DFT results

## CuGaZr(100) slab (Pnma), film thickness 9.7 Å
r²SCAN+SOC results
work function: 4.7 eV

## Al2Co3Cu2(11-20) slab (R3m), film thickness 5.2 Å
N12 results
work function: 4.0 eV

## NiPdTaTe3 (P21/m), 2D slab, 2 ML
DFT (r2SCAN) results
work function: 4.7 eV

## AlB2, (11-20)-oriented film, roughly 8 angstroms thick
DFT (PBEsol) results
density of states within about 0.2 eV of the Fermi level: 0.192 states/eV per atom

## F11NaTiZr2 (C2/m), neutral interstitial O, relative to the pure elements, supercell of 30 atoms
DFT (r2SCAN) results
formation energy: -5.0 eV

## Ga2MoNb2(100) slab (P4/mbm), film thickness 6.7 Å
hybrid DFT (HSE06) results
work function: 4.3 eV

## CGe7 (Imm2), neutral C-on-Ge antisite defect (site 2 of 7), 32-atom simulation cell
DFT (PBEsol) results
calculated gap between filled and empty levels: 0.000 eV

## Ba2O6ReSr (C2/m), neutral interstitial Cu, 30-atom simulation cell
r²SCAN+rVV10 results
remark: doubtful: a missing or small moment may come from starting with too little spin, or none
spin polarisation near the Fermi level: 27.14 %
net spin moment of the cell: 1.186 μB
largest spin moment on one atom: 0.671 μB

## In2Mg5Sr(010) slab (Immm), film thickness 13.0 Å
DFT (r2SCAN) results
surface energy: 0.7 J/m²

## Cr5V3 (P4/mmm), neutral Cr vacancy defect (next to 9 Cr and 5 V), 32-atom simulation cell
DFT (LDA) results
density of states within about 0.4 eV of the Fermi level: 0.872 states/eV per atom

## AgCrP2S6 (P2/c)
PBEsol+DMFT results
remark: not the ground state
calculated band gap: 1.1 eV
experiment: optical gap = 1.32 eV (300 K, absorption onset from transmission and reflection)

## CaCo2P2(100) slab (I4/mmm), film thickness 3.8 Å
DFT (PBEsol) results
work function: 4.1 eV

## In8TeS2Se5 (P3m1), Cl substituting for S (site 1 of 2), 1 in 6
r²SCAN+rVV10 results
remark: doubtful: it includes the strain energy of another functional's geometry
substitution energy: 0.8 eV

## CdHg3S10Zn6 (Pm)
DFT (PBEsol) results
electron effective mass: 0.10 electron masses

## Se6SnTi2 (P-31m)
r²SCAN+D3(BJ) results
elastic constant C33: 34.43 GPa
elastic constant C44: 11.83 GPa
Poisson's ratio (Hill average): 0.271

## Ir3Mg (I4/mmm), neutral interstitial H, supercell size: 32 atoms, chemical potential limit: Ir-rich
DFT (PBEsol) results
formation energy: 0.2 eV

## Cu7Ge (Fm-3m), Sb substituting for Ge, 1 out of 4
hybrid DFT (HSE06) results
remark: doubtful
density of states within about 0.4 eV of the Fermi level: 0.222 states/eV per atom

## Au3In4 (C2/m), neutral In vacancy defect (10-fold site), 28-atom simulation cell
hybrid DFT (HSE06) results
density of states within about 0.4 eV of the Fermi level: 0.323 states/eV per atom

## As2STe2 (P-1)
r²SCAN+D3(BJ) results
volume: 28 Å³ per atom

## Ga4N2PSb (Amm2)
DFT (PBEsol) results
volume: 17 Å³ per atom

## Ga2NP, (110)-oriented film, approximately 9 Å thick, indexed in the ordered unit cell, with As on the outermost P sites
hybrid DFT (HSE06) results
calculated smallest direct gap: 2.429 eV

## Ca2Pd9Zr (P4/mmm), neutral Zr self-interstitial, 24-atom simulation cell
DFT (PBEsol) results
remark: doubtful: the cell, or its vacuum, may be too small for this result
density of states within about 0.4 eV of the Fermi level: 0.441 states/eV per atom

## CHf3N2 (P-1), neutral Hf vacancy defect (site 1 of 4), 24-atom simulation cell
optB88-vdW results
density of states within about 0.4 eV of the Fermi level: 0.175 states/eV per atom

## Pt2AgS4 (P2/m)
DFT (r2SCAN) results
lattice constant a: 6.293 Å
lattice constant b: 7.149 Å
lattice constant c: 6.824 Å

## SSeTe2Zn4 (I-42m)
DFT (r2SCAN) results
hole mass (harmonic mean over directions): 0.269 m_e

## AgCa5 (C2/m), neutral Ag self-interstitial, supercell size: 36 atoms, chemical potential limit: Ag-rich
hybrid DFT (HSE06) results
remark: doubtful: it includes the strain energy of another functional's geometry
formation energy: -0.2 eV

## Se4Tl3V (I-43m), Te substituting for Se, 1 out of 16
DFT (r2SCAN) results
substitution energy: 0.6 eV

## Ge2Ru2Sr (I4/mmm), Al substituting for Ge, 1 out of 10
vdW-DF3-opt2 results
substitution energy: 0.6 eV

## Cu2Ga2Y (I4/mmm), neutral Y vacancy defect, relative to the pure elements, supercell of 25 atoms
DFT (LDA) results
remark: doubtful: it includes the strain energy of another functional's geometry
formation energy: 4.5 eV

## Ir2MgSn2, (10-10)-oriented film, approximately 12 Å thick, indexed in the ordered unit cell, with Ru on the outermost Ir sites
DFT (r2SCAN) results
work function: 4.4 eV

## Ge2PtTi2 (P4/mbm)
PET-MAD-S 1.6 (machine-learned potential) results
volume: 16 Å³ per atom

## rock-salt SSc, Se substituting for S, 1 out of 16
DFT (PBEsol) results
density of states within about 0.4 eV of the Fermi level: 0.531 states/eV per atom